Calculated properties

UAsS (#129) was studied in DFT (r2SCAN), where its theoretical energy band gap equals 0.0 eV. Experiment gives it a band gap of 0 eV (a metal, no gap).

Within hybrid DFT (HSE06), LaLuSe2S (#11) is found to have a theoretical energy band gap of 2.1 eV.

TlInO2Cl2 (#11) was studied in r2SCAN+rVV10, where its theoretical energy band gap equals 1.8 eV.

Within hybrid DFT (HSE06), Ba5Cd4Zn6O15 (Immm) is found to have a theoretical energy band gap of 2.2 eV.

Rb3TlCl4 (#229) was studied in r2SCAN+rVV10, where its theoretical energy band gap equals 4.1 eV.

SrCN2 (I4/mcm) was studied in DFT (r2SCAN), where its theoretical energy band gap equals 3.5 eV.

Cs2NaBiCl6 (#164) was studied in r2SCAN+rVV10, where its theoretical energy band gap equals 4.1 eV. Measurements on Cs2NaBiCl6 (Fm-3m) find an optical gap of 3.42 eV (UV-vis absorption).

BeIn2S4 (P21/m) was studied in hybrid DFT (HSE06), where its theoretical energy band gap equals 2.8 eV.

orthorhombic In2Mo3O12 was studied in DFT (r2SCAN), where its theoretical energy band gap equals 4.4 eV.

Within r2SCAN+rVV10, spinel Lu2MgSe4 is found to have a theoretical energy band gap of 1.8 eV.

Within hybrid DFT (HSE06), ZrSn2S6 (#162) is found to have a theoretical energy band gap of 1.4 eV.

AlOCl (Pmmn) was studied in DD-r2SCANH, where its theoretical energy band gap equals 9.4 eV.

LuScAl2O6 (#31) was studied in DFT (r2SCAN), where its theoretical energy band gap equals 5.4 eV.

Within hybrid DFT (HSE06), Cu2ThN2 (P-3m1) is found to have a theoretical energy band gap of 1.4 eV.

NaErCl4 (#13) was studied in hybrid DFT (HSE06) (remark: 4f levels left out), where its theoretical energy band gap equals 6.2 eV.

Within DD-r2SCANH with spin-orbit coupling, BaSi7N10 (#7) is found to have a theoretical energy band gap of 6.3 eV.

Within DFT (r2SCAN), Y2BrF5 (#147) is found to have a theoretical energy band gap of 5.6 eV.

Within GW (G0W0@r2SCAN), SrBeS2 (#122) is found to have a theoretical energy band gap of 4.4 eV.

Within hybrid DFT (HSE06), ZrO(TeO3) (#14) is found to have a theoretical energy band gap of 4.8 eV.

Within HSE06+D3, monoclinic Cu2GeS3 (#9) is found to have a theoretical energy band gap of 1.5 eV. In the lab, it shows a band gap of 1.59 eV (exciton photoluminescence).

Na2HfO3 (#12) was studied in hybrid DFT (HSE06), where its theoretical energy band gap equals 6.3 eV.

Within hybrid DFT (HSE06), ThIF3 (Pnma) is found to have a theoretical energy band gap of 3.9 eV.

Rh2O3 (Pbcn) was studied in DFT (r2SCAN), where its theoretical energy band gap equals 1.0 eV. Experiment gives Rh2O3 (I, R-3c) a band gap of 1.4 eV.

AgInTe2 (I-42d) was studied in hybrid DFT (HSE06), where its theoretical energy band gap equals 0.9 eV. Experimentally, it has a band gap of 0.96 eV (chalcopyrite).

LaCu2Ge2 (#139) was studied in r2SCAN+rVV10, where its theoretical energy band gap equals 0.0 eV.

Cs2CaI4 (#139) was studied in DD-RSH-CAM with spin-orbit coupling, where its theoretical energy band gap equals 6.2 eV.

CsLiWO4 (#82) was studied in TASK, where its theoretical energy band gap equals 6.3 eV.

Within DD-r2SCANH with spin-orbit coupling, glaserite-type Cs3NaMo2O8 is found to have a theoretical energy band gap of 8.1 eV.

GaOCl (#29) was studied in hybrid DFT (HSE06), where its theoretical energy band gap equals 4.4 eV.

Ni2B (I4/mcm) was studied in DFT (r2SCAN), where its theoretical energy band gap equals 0.0 eV. When it is measured, the band gap is 0 eV (metallic, no gap).

Within hybrid DFT (HSE06), Li3TeI (#164) is found to have a theoretical energy band gap of 3.0 eV.

Within hybrid DFT (HSE06), CaGeCl4 (#13) is found to have a theoretical energy band gap of 4.2 eV.